At the r2SCAN+rVV10 level, Na3DyCl6 (P21/c) shows a volume per atom of 24.2 Å³/atom. As measured, it has a volume of 25.48 Å³/atom (293 K, diffraction).
At the r2SCAN meta-GGA level, Ca8InN4 (I4/m) shows an average atomic basin volume of calcium from Bader analysis of 15.9 Å^3, an average atomic basin volume of indium from Bader analysis of 61.5 Å^3 and an average atomic basin volume of nitrogen from Bader analysis of 22.7 Å^3.
At the r2SCAN+rVV10 level, C15H14O5 (P21) shows a 2p orbital population per C atom (occupied states) of 2.7, a barycentre of the filled part of the C 2p band referenced to the valence band edge E$_v$ of -4.98 eV, a 1s orbital population per H atom (occupied states) of 0.7, a barycentre of the filled part of the H 1s band referenced to the valence band edge E$_v$ of -5.71 eV, a 2p orbital population per O atom (occupied states) of 4.4 and a barycentre of the filled part of the O 2p band referenced to the valence band edge E$_v$ of -4.18 eV.
At the r2SCAN meta-GGA level, BiO$_7$Sn$_2$Y (Imma) shows a volume per atom of 13.2 Å³/atom.